| Formula | Space group | Case | Theory | Calculated band gap [eV] | measured |
|---|---|---|---|---|---|
| InGaAlP3 | P3m1 | +3.6% shear strain between [1-100] and [0001] | HSE06@PBE | 1.71 | - |
| Ga3InS3Se | P3m1 | -0.8% isotropic strain within the (0001) plane | HSE06@PBE | 2.12 | - |
| BiSbTe3 | - | two-dimensional (2D) nanosheet | PBE+D3(BJ) | 0.82 | - |
| Hg2PbSeTe2 | Imm2 | lattice fixed to that of PbCd2SeTe2 | r2SCAN meta-GGA | 0.61 | - |
| Pb3SSe2 | C2/m | +1.2% biaxial strain in the (001) plane | HSEsol | 0.65 | - |
| WVSe2Te2 | P3m1 | on the lattice of WMoSe2Te2 | DFT-LDA | 0.00 | - |
| yttrium oxyiodide | P4/nmm | lattice fixed to that of LaOI | HSE06@PBE | 4.43 | - |
| Bi3S2Sb3SeTe6 | - | two-dimensional (2D) nanosheet, strained +0.8% along both in-plane axes | HSE06@PBE | 1.27 | - |
| CsCl-type RuSc | - | biaxially strained by +3% in the (111) plane, cell otherwise fixed | DFT (PBEsol) | 0.00 | - |
| Al2LaO6Y | P4/mmm | - | DFT (PBEsol) | 3.09 | - |
| F2LiRb | C2/c | [100] axis strained by +2.4%, remaining dimensions unchanged | HSE06@PBE | 8.51 | - |
| AlBi4Ga3 | P-43m | - | DFT-LDA | 0.00 | - |
| Al2LuO6Sc | I-42m | - | DFT (PBE) | 3.06 | - |
| paraguanajuatite (bismuth(III) selenide) | - | - | r²SCAN+D3(BJ) | 0.40 | band gap 0.27 eV (tetradymite, 298 K) |
| Al9NiTaTi | Fmm2 | lattice fixed to that of TiTaNbAl9 | DFT (PBEsol) | 0.00 | - |
| ice VIII (water) | - | - | PBE+D3 | 5.38 | H2O (ice, P63/mmc): optical gap 7.4 eV (ultraviolet absorption edge) |
| Co2Cu | P-3m1 | - | PW91 | 0.00 | - |
| Co3Fe5Ni2 | Cmmm | - | r2SCAN meta-GGA | 0.00 | - |
| Al3GaN4 | P-43m | +0.8% isotropic strain within the (001) plane | HSE06@PBE | 4.58 | Al0.75Ga0.25N (alloy, wurtzite, P63mc): band gap 5.25 eV (film, 300 K, deep-UV photoluminescence) |
| δ′-NbN | P63/mmc | +0.8% biaxial strain in the (0001) plane | DFT-LDA | 0.00 | unstrained NbN (Fm-3m): band gap 0 eV (a metal, no gap) |
| MgS2Sn | P4mm | at 1 GPa | rev-vdW-DF2 | 0.49 | - |
| HfKLaO6Sn | P4mm | - | DFT (PBEsol) | 2.93 | - |
| InAl2P3 | R3 | on the lattice of InGa2P3 | HSE06@PBE | 2.41 | - |
| CuInO4Sn | Pmc21 | at 2.5 GPa | DFT (PBEsol) | 0.00 | - |